Ga₃InO₆ [Pna2₁] by r2SCAN → computed band gap 2.72 eV; vs lab value: In0.5Ga1.5O3 (alloy, monoclinic beta-Ga2O3 type (dominant), C2/m): band gap 4.55 eV (film)